Simulation summary

We ran MACE-MPA-0 (machine-learned potential) on Sr2FeAuO6 (R-3) (remark: not the ground state) and found that its stiffness matrix element C44 is 39.97 GPa, its Poisson's ratio from the Hill-averaged bulk and shear moduli is 0.389, its polycrystalline longitudinal elastic wave velocity vl is 5.030 km s⁻¹, its shear sound speed (polycrystalline) is 2.145 km s⁻¹ and its Debye temperature derived from elastic moduli is 307.0 K.
We ran PBEsol on Cd4HgSTe4 (R3m) and found that its stiffness matrix element C44 is 12.43 GPa, its Poisson's ratio from the Hill-averaged bulk and shear moduli is 0.353, its polycrystalline longitudinal elastic wave velocity vl is 3.191 km s⁻¹, its shear sound speed (polycrystalline) is 1.519 km s⁻¹ and its Debye temperature derived from elastic moduli is 159.9 K.
When Ti2Ta5 (I4/mmm) is calculated with SevenNet-l3i5 (machine-learned potential), the stiffness matrix element C44 is 18.47 GPa, the Poisson's ratio from the Hill-averaged bulk and shear moduli is 0.434, the polycrystalline longitudinal elastic wave velocity vl is 3.613 km s⁻¹, the shear sound speed (polycrystalline) is 1.232 km s⁻¹ and the Debye temperature derived from elastic moduli is 159.5 K.
When TiNbGe (P4/nmm) is calculated with PET-OMat-S (machine-learned potential), the stiffness matrix element C44 is 65.53 GPa, the Poisson's ratio from the Hill-averaged bulk and shear moduli is 0.301, the polycrystalline longitudinal elastic wave velocity vl is 5.872 km s⁻¹, the shear sound speed (polycrystalline) is 3.132 km s⁻¹ and the Debye temperature derived from elastic moduli is 408.6 K.
When NbMoCr2C2 (P4mm) is calculated with MACE-MPA-0 (machine-learned potential), the stiffness matrix element C44 is 107.8 GPa, the Poisson's ratio from the Hill-averaged bulk and shear moduli is 0.309, the polycrystalline longitudinal elastic wave velocity vl is 7.907 km s⁻¹, the shear sound speed (polycrystalline) is 4.158 km s⁻¹ and the Debye temperature derived from elastic moduli is 616.1 K.
When ScAgS2 (P3m1) is calculated with r2SCAN, the stiffness matrix element C44 is 10.31 GPa, the Poisson's ratio from the Hill-averaged bulk and shear moduli is 0.373, the polycrystalline longitudinal elastic wave velocity vl is 4.855 km s⁻¹, the shear sound speed (polycrystalline) is 2.187 km s⁻¹ and the Debye temperature derived from elastic moduli is 266.6 K.
We ran SevenNet-l3i5 (machine-learned potential) on BaMnWO6 (P312) and found that its stiffness matrix element C44 is 30.00 GPa, its Poisson's ratio from the Hill-averaged bulk and shear moduli is 0.312, its polycrystalline longitudinal elastic wave velocity vl is 4.840 km s⁻¹, its shear sound speed (polycrystalline) is 2.528 km s⁻¹ and its Debye temperature derived from elastic moduli is 340.3 K.
We ran PBEsol on Cs2PdH4 (I4/mmm) and found that its stiffness matrix element C44 is 5.62 GPa, its Poisson's ratio from the Hill-averaged bulk and shear moduli is 0.323, its polycrystalline longitudinal elastic wave velocity vl is 2.263 km s⁻¹, its shear sound speed (polycrystalline) is 1.157 km s⁻¹ and its Debye temperature derived from elastic moduli is 134.5 K.
When Ti4SnTe8 (F-43m) is calculated with PBEsol, the stiffness matrix element C44 is 29.56 GPa, the largest local spin magnetic moment μ_spin is 0.455 μ_B, the Poisson's ratio from the Hill-averaged bulk and shear moduli is 0.270, the polycrystalline longitudinal elastic wave velocity vl is 3.611 km s⁻¹, the shear sound speed (polycrystalline) is 2.026 km s⁻¹ and the Debye temperature derived from elastic moduli is 222.9 K.
When YZrAs (I4/mmm) is calculated with PET-OMAD-S (machine-learned potential), the stiffness matrix element C44 is 57.29 GPa, the Poisson's ratio from the Hill-averaged bulk and shear moduli is 0.265, the polycrystalline longitudinal elastic wave velocity vl is 4.874 km s⁻¹, the shear sound speed (polycrystalline) is 2.755 km s⁻¹ and the Debye temperature derived from elastic moduli is 328.4 K.
We ran EAM (force field) on Zr4CoPd (P4/mcc) and found that its stiffness matrix element C44 is 36.37 GPa, its Poisson's ratio from the Hill-averaged bulk and shear moduli is 0.411, its polycrystalline longitudinal elastic wave velocity vl is 4.625 km s⁻¹, its shear sound speed (polycrystalline) is 1.799 km s⁻¹ and its Debye temperature derived from elastic moduli is 224.9 K.
When SrPtIn (P-62m) is calculated with SevenNet-0 (machine-learned potential), the stiffness matrix element C44 is 24.23 GPa, the Poisson's ratio from the Hill-averaged bulk and shear moduli is 0.371, the polycrystalline longitudinal elastic wave velocity vl is 3.248 km s⁻¹, the shear sound speed (polycrystalline) is 1.469 km s⁻¹ and the Debye temperature derived from elastic moduli is 168.9 K.
When CsCuF3 (I4/mcm) is calculated with HSE03, the stiffness matrix element C44 is 19.24 GPa, the Poisson's ratio from the Hill-averaged bulk and shear moduli is 0.254, the polycrystalline longitudinal elastic wave velocity vl is 3.242 km s⁻¹, the shear sound speed (polycrystalline) is 1.862 km s⁻¹ and the Debye temperature derived from elastic moduli is 237.5 K.
When La2IrAg (R-3m) is calculated with SevenNet-0 (machine-learned potential), the stiffness matrix element C44 is 17.08 GPa, the Poisson's ratio from the Hill-averaged bulk and shear moduli is 0.393, the polycrystalline longitudinal elastic wave velocity vl is 3.058 km s⁻¹, the shear sound speed (polycrystalline) is 1.285 km s⁻¹ and the Debye temperature derived from elastic moduli is 140.3 K.
We ran MEAM (force field) on CoPt (P4/nmm) and found that its stiffness matrix element C44 is 92.25 GPa, its Poisson's ratio from the Hill-averaged bulk and shear moduli is 0.350, its polycrystalline longitudinal elastic wave velocity vl is 4.597 km s⁻¹, its shear sound speed (polycrystalline) is 2.207 km s⁻¹ and its Debye temperature derived from elastic moduli is 311.6 K.
When Sc3Zr3MnSb2 (P-62m) is calculated with PET-OMat-S (machine-learned potential), the stiffness matrix element C44 is 53.43 GPa and the Poisson's ratio from the Hill-averaged bulk and shear moduli is 0.306.
When ZrTiSi (P4/nmm) is calculated with PET-OMAD-S (machine-learned potential), the stiffness matrix element C44 is 70.39 GPa and the Poisson's ratio from the Hill-averaged bulk and shear moduli is 0.291.
We ran PET-MAD-S 1.6 (machine-learned potential) on ordered ZrZnGa0.5Al0.5 (P-6m2) and found that its stiffness matrix element C44 is 87.12 GPa, its Poisson's ratio from the Hill-averaged bulk and shear moduli is 0.221, its polycrystalline longitudinal elastic wave velocity vl is 5.512 km s⁻¹, its shear sound speed (polycrystalline) is 3.299 km s⁻¹ and its Debye temperature derived from elastic moduli is 420.0 K.
When chalcopyrite MgSnAs2 is calculated with HSE06, the stiffness matrix element C44 is 35.63 GPa, the Poisson's ratio from the Hill-averaged bulk and shear moduli is 0.295, the polycrystalline longitudinal elastic wave velocity vl is 4.472 km s⁻¹, the shear sound speed (polycrystalline) is 2.412 km s⁻¹ and the Debye temperature derived from elastic moduli is 265.4 K.
We ran PET-MAD-S 1.6 (machine-learned potential) on HfPd2P2 (P-3m1) and found that its stiffness matrix element C44 is 75.72 GPa, its Poisson's ratio from the Hill-averaged bulk and shear moduli is 0.314, its polycrystalline longitudinal elastic wave velocity vl is 5.065 km s⁻¹, its shear sound speed (polycrystalline) is 2.639 km s⁻¹ and its Debye temperature derived from elastic moduli is 346.1 K.
We ran LDA on uranium nitride (UN) (Fm-3m) and found that its stiffness matrix element C44 is 32.59 GPa, its largest local spin magnetic moment μ_spin is 0.766 μ_B, its Poisson's ratio from the Hill-averaged bulk and shear moduli is 0.380, its polycrystalline longitudinal elastic wave velocity vl is 4.742 km s⁻¹, its shear sound speed (polycrystalline) is 2.087 km s⁻¹ and its Debye temperature derived from elastic moduli is 293.1 K. Measurements on it find an ordered moment of 0.75 μB (for U), a Poisson's ratio of 0.263 (NaCl type), a longitudinal speed of sound of 4.802 km/s (polycrystal, ultrasonic pulse-echo), a transverse speed of sound of 2.75 km/s (polycrystal, ultrasonic pulse-echo) and a Debye temperature of 366 K (rock-salt).
We ran r2SCAN+D3(BJ) on tetragonal H4NI and found that its stiffness matrix element C44 is 7.38 GPa and its Poisson's ratio from the Hill-averaged bulk and shear moduli is 0.244.
When Mg2CdHgSe4 (I-4) is calculated with PET-OMAD-S (machine-learned potential), the stiffness matrix element C44 is 19.20 GPa, the highest Gamma-point phonon wavenumber of the calculated cell is 282.6 cm⁻¹, the Poisson's ratio from the Hill-averaged bulk and shear moduli is 0.375, the polycrystalline longitudinal elastic wave velocity vl is 3.563 km s⁻¹, the shear sound speed (polycrystalline) is 1.594 km s⁻¹ and the Debye temperature derived from elastic moduli is 177.9 K.
We ran PET-OMat-S (machine-learned potential) on CaAu3Zn3 (P63/m) and found that its stiffness matrix element C44 is 25.95 GPa, its Poisson's ratio from the Hill-averaged bulk and shear moduli is 0.394, its polycrystalline longitudinal elastic wave velocity vl is 2.865 km s⁻¹, its shear sound speed (polycrystalline) is 1.200 km s⁻¹ and its Debye temperature derived from elastic moduli is 151.8 K.